{"compound": "NbO2(ClO2)", "space_group": "Pc, No. 7", "method": "r²SCAN+rVV10", "E_f [eV/atom]": -1.5}
{"compound": "Sn2(BF4)F3", "space_group": "P3m1, No. 156", "method": "r²SCAN+rVV10", "ρ [g/cm^3]": 3.78, "E_hull (compound itself excluded from the hull) [meV/atom]": 25, "atomisation energy per atom [eV/atom]": 4.65}
{"compound": "La3Si3Cl2", "space_group": "C2/m, No. 12", "method": "r²SCAN+rVV10", "calculated E_gap [eV]": 0.0}
{"compound": "HfGeTe4", "space_group": "Pmn21", "method": "r²SCAN+rVV10", "magnetic moment [μB/atom]": 0.0}
{"compound": "AlPO4", "space_group": "C2221", "experiment": "AlPO4 (berlinite, hexagonal, P3121): refractive index 1.529 (at 589 nm)", "method": "HSE06, on the structure from r²SCAN+rVV10, of the electrons alone, at long wavelengths", "HSE06 refractive index": 1.482, "Δn (HSE06)": 0.006}
{"compound": "C2H2O4", "space_group": "P21/c", "method": "r2SCAN", "average screening contribution to the O 1s shift [eV]": 3.16}
{"compound": "NaMnBi", "space_group": "Cmcm", "method": "r²SCAN+rVV10", "electron effective mass for density of states calculations [mₑ]": 1.46, "electron effective mass in the lightest direction [mₑ]": 0.60, "maximum directional electron effective mass [mₑ]": 1.52, "CB to CB+1 separation ΔE at the CBM k-point [eV]": 0.20, "hole density-of-states effective mass [mₑ]": 1.73, "smallest principal effective mass of holes [mₑ]": 0.24}
{"compound": "NaOH3S", "space_group": "Cc, No. 9", "method": "a learned potential, on a structure that the potential relaxed and DFT didn't", "volume after relaxation with a machine-learning interatomic potential instead of DFT [A^3/atom]": 14.69, "formation energy from a machine-learning potential on its own relaxed structure without DFT relaxation [eV/atom]": -0.976, "energy relative to competing phases from a machine-learning potential, on a geometry optimized with the potential but not with DFT [meV/atom]": -1}
{"compound": "BaSrSeS", "space_group": "R3m", "method": "DD-RSH-CAM with spin-orbit coupling", "offset of the lowest direct gap above the band gap calculated with DD-RSH-CAM [eV]": 0.41}
{"compound": "Li2EuGeS4", "space_group": "I-42m, No. 121", "method": "r2SCAN", "remark": "the magnetic order is undecided", "largest site-resolved magnetic moment [μ_B]": 6.87, "saturation magnetization [T]": 0.00, "min(E_non-FM) − EFM [meV per magnetic atom]": 0.0}
{"compound": "zirconium fluoride", "space_group": "P42/m, No. 84", "experiment": "volume 12.04 Å³/atom (293 K, diffraction)", "method": "r2SCAN", "atomic volume [A^3/atom]": 12}
{"compound": "GdCo4B4", "space_group": "P42/n, No. 86", "method": "r2SCAN", "bulk modulus B0 [GPa]": 226}
{"compound": "SrGa2GeO6", "space_group": "C2/m", "method": "HSE06", "calculated E_gap [eV]": 5.2}
{"compound": "phosphorus(III) iodide", "space_group": "P63, No. 173", "method": "r²SCAN+rVV10", "atomic volume [A^3/atom]": 39}
{"compound": "Cu4SiS4", "space_group": "Pa-3, No. 205", "method": "r2SCAN", "atomic volume [A^3/atom]": 17}
{"compound": "RbNaZn2Bi2", "space_group": "P-3m1, No. 164", "method": "r2SCAN", "magnetic moment [μB/atom]": 0.0}